{"formula": "tetragonal cesium cobalt selenide CsCo2Se2", "sg": "I4/mmm, No. 139", "xc": "HSE06", "electronic DOS in a window of about ±0.4 eV centered on the Fermi energy [states/eV per atom]": 0.277, "near-EF spin polarization [%]": -36.17, "highest spin magnetic moment among all atomic sites [μB]": 2.262, "experimental value": "ordered moment = 0.772 μB (single crystal, for Co, 10 K, single-crystal neutron diffraction)"}
{"formula": "rhombohedral intermetallic Eu3Pt2", "sg": "R-3, No. 148", "case": "Sr replacing Eu (Sr_Eu) (10-fold site), 1-in-18 replacement", "xc": "r2SCAN", "electronic DOS in a window of about ±0.4 eV centered on the Fermi energy [states/eV per atom]": 3.567, "near-EF spin polarization [%]": 88.44, "net magnetic moment of the simulation cell (spin only) [μB]": 120.7, "highest spin magnetic moment among all atomic sites [μB]": 6.891}
{"formula": "orthorhombic Zr3Rh2PdAl2In", "sg": "Amm2, No. 38", "xc": "r2SCAN", "electronic DOS in a window of about ±0.4 eV centered on the Fermi energy [states/eV per atom]": 0.453, "enthalpy of mixing ΔH_mix from the P-62m end members Zr3Rh2PdAl3 and Zr3Rh2PdIn3 [meV atom⁻¹]": -3.882}
{"formula": "tetragonal In4NPAs2", "sg": "P-42m, No. 111", "case": "neutral As vacancy defect (Vac_As), 32-site supercell", "xc": "PBEsol", "electronic DOS in a window of about ±0.4 eV centered on the Fermi energy [states/eV per atom]": 0.240}
{"formula": "tetragonal yttrium iridium palladium carbide Y2IrPdC", "sg": "P4/mmm, No. 123", "case": "neutral Pd vacancy defect (Vac_Pd), 40-site supercell", "xc": "r2SCAN", "electronic DOS in a window of about ±0.4 eV centered on the Fermi energy [states/eV per atom]": 0.396}
{"formula": "orthorhombic intermetallic Mg3PdAu5Zn3", "sg": "Imm2, No. 44", "xc": "HSE06", "electronic DOS in a window of about ±0.4 eV centered on the Fermi energy [states/eV per atom]": 0.230}
{"formula": "orthorhombic strontium platinum palladium silicide Sr2PtPd3Si4", "sg": "C222, No. 21", "case": "neutral N at an interstitial site (N_i), 30-site supercell", "xc": "r2SCAN+D3(BJ)+SOC", "electronic DOS in a window of about ±0.4 eV centered on the Fermi energy [states/eV per atom]": 0.392}
{"formula": "C15 ZrNi2", "xc": "mBEEF", "electronic DOS in a window of about ±0.4 eV centered on the Fermi energy [states/eV per atom]": 0.946}
{"formula": "tetragonal Zr4CuSe4S4", "sg": "I-4m2, No. 119", "xc": "GFN1-xTB (tight binding)", "electronic DOS in a window of about ±0.4 eV centered on the Fermi energy [states/eV per atom]": 1.643}
{"formula": "orthorhombic zirconium titanium arsenide Zr3Ti4As4", "sg": "Immm, No. 71", "case": "neutral Ti-on-As antisite (Ti_As) (9-fold site), 33-site supercell", "xc": "r2SCAN", "electronic DOS in a window of about ±0.4 eV centered on the Fermi energy [states/eV per atom]": 0.673}
{"formula": "cubic intermetallic Cu7In", "sg": "Fm-3m, No. 225", "case": "neutral Cu vacancy defect (Vac_Cu) (next to 12 Cu), 32-site supercell", "xc": "r2SCAN+D3(BJ)-ATM", "electronic DOS in a window of about ±0.4 eV centered on the Fermi energy [states/eV per atom]": 0.271}
{"formula": "tetragonal intermetallic AgInGa2", "sg": "P4/mmm, No. 123", "xc": "HSE12s", "electronic DOS in a window of about ±0.4 eV centered on the Fermi energy [states/eV per atom]": 0.331}
{"formula": "cubic barium indium rhenium oxide Ba2InReO6", "sg": "Fm-3m, No. 225", "xc": "vdW-DF2", "electronic DOS in a window of about ±0.4 eV centered on the Fermi energy [states/eV per atom]": 0.348, "near-EF spin polarization [%]": 92.64, "highest spin magnetic moment among all atomic sites [μB]": 1.484}
{"formula": "rhombohedral intermetallic Mg4Pt2PdAg", "sg": "R-3m, No. 166", "case": "neutral Pd-on-Mg antisite (Pd_Mg) (14-fold site), 32-site supercell", "xc": "r2SCAN", "electronic DOS in a window of about ±0.4 eV centered on the Fermi energy [states/eV per atom]": 0.300}
{"formula": "trigonal molybdenum platinum carbide Mo2PtC", "sg": "P-3m1, No. 164", "case": "B replacing C (B_C), 1-in-9 replacement", "xc": "SOGGA", "electronic DOS in a window of about ±0.4 eV centered on the Fermi energy [states/eV per atom]": 0.701}
{"formula": "trigonal Mg3Y3IrAgCu", "sg": "P3, No. 143", "case": "neutral Ag-on-Mg antisite (Ag_Mg), 27-site supercell", "xc": "HSE06", "electronic DOS in a window of about ±0.4 eV centered on the Fermi energy [states/eV per atom]": 0.623}
{"formula": "monoclinic lanthanum silver oxide LaAg2O4", "sg": "C2/c, No. 15", "xc": "r2SCAN-L", "electronic DOS in a window of about ±0.4 eV centered on the Fermi energy [states/eV per atom]": 0.476}
{"formula": "Ta6CoSn2", "sg": "P31m", "case": "Pb substituting for Sn, 1 in 6", "xc": "TASK", "electronic DOS in a window of about ±0.4 eV centered on the Fermi energy [states/eV per atom]": 0.521}
{"formula": "tetragonal intermetallic Fe2NiGa", "sg": "P4/mmm, No. 123", "case": "Pt replacing Ni (Pt_Ni), doped with 25% platinum", "xc": "r2SCAN", "electronic DOS in a window of about ±0.4 eV centered on the Fermi energy [states/eV per atom]": 0.596, "near-EF spin polarization [%]": -44.97, "net magnetic moment of the simulation cell (spin only) [μB]": 22.26, "highest spin magnetic moment among all atomic sites [μB]": 2.832}
{"formula": "monoclinic SrPdPO5", "sg": "C2/c, No. 15", "case": "Ir replacing Pd (Ir_Pd), 1-in-4 replacement", "xc": "vdW-DF-C09", "remark": "doubtful: a missing or small moment may come from starting with too little spin, or none", "electronic DOS in a window of about ±0.4 eV centered on the Fermi energy [states/eV per atom]": 0.158, "net magnetic moment of the simulation cell (spin only) [μB]": 0.001, "highest spin magnetic moment among all atomic sites [μB]": 0.001}
{"formula": "Rh5Ge2Si", "sg": "Pbam", "xc": "PBEsol", "electronic DOS in a window of about ±0.4 eV centered on the Fermi energy [states/eV per atom]": 0.520}
{"formula": "orthorhombic La4As2TeS", "sg": "Imma, No. 74", "xc": "r2SCAN", "electronic DOS in a window of about ±0.4 eV centered on the Fermi energy [states/eV per atom]": 0.402}
{"formula": "rhombohedral zirconium tantalum telluride Zr3TaTe8", "sg": "R-3m, No. 166", "xc": "optB88-vdW", "electronic DOS in a window of about ±0.4 eV centered on the Fermi energy [states/eV per atom]": 0.435}
{"formula": "CsCl-type OsSi", "xc": "TPSS", "electronic DOS in a window of about ±0.4 eV centered on the Fermi energy [states/eV per atom]": 0.151}
{"formula": "trigonal Mo2V2S5Te3", "sg": "P3m1, No. 156", "case": "I replacing Te (I_Te) (site 1 of 3), 1-in-9 replacement", "xc": "r2SCAN+rVV10", "electronic DOS in a window of about ±0.4 eV centered on the Fermi energy [states/eV per atom]": 0.353, "near-EF spin polarization [%]": -0.58, "net magnetic moment of the simulation cell (spin only) [μB]": 6.229, "highest spin magnetic moment among all atomic sites [μB]": 1.197}
{"formula": "cubic intermetallic Ta3Rh", "sg": "Pm-3n, No. 223", "case": "neutral Ta-on-Rh antisite (Ta_Rh), 32-site supercell", "xc": "r2SCAN", "electronic DOS in a window of about ±0.4 eV centered on the Fermi energy [states/eV per atom]": 0.611}
{"formula": "orthorhombic iridium rhodium cobalt oxide IrRh2CoO8", "sg": "Cmmm, No. 65", "case": "neutral O vacancy defect (Vac_O) (next to 1 Co and 2 Rh), 24-site supercell", "xc": "r2SCAN", "electronic DOS in a window of about ±0.4 eV centered on the Fermi energy [states/eV per atom]": 0.554}
{"formula": "SrAu2ZnAl", "sg": "F222", "xc": "r2SCAN", "electronic DOS in a window of about ±0.4 eV centered on the Fermi energy [states/eV per atom]": 0.444}
{"formula": "Hf2Ti3Al2C3", "sg": "R3m", "case": "N substituting for C (next to 6 Hf), 1 in 12", "xc": "PBEsol", "electronic DOS in a window of about ±0.4 eV centered on the Fermi energy [states/eV per atom]": 0.333}
{"formula": "hexagonal yttrium copper telluride Y2Cu2Te", "sg": "P-6m2, No. 187", "case": "Co replacing Cu (Co_Cu) (site 2 of 2), 1-in-12 replacement", "xc": "HSE06", "electronic DOS in a window of about ±0.4 eV centered on the Fermi energy [states/eV per atom]": 0.514}
{"formula": "YSc2Cu", "sg": "Cmcm", "xc": "r2SCAN", "electronic DOS in a window of about ±0.4 eV centered on the Fermi energy [states/eV per atom]": 0.995}
{"formula": "rhombohedral tin germanide SnGe3", "sg": "R3m, No. 160", "xc": "LDA", "electronic DOS in a window of about ±0.4 eV centered on the Fermi energy [states/eV per atom]": 0.081}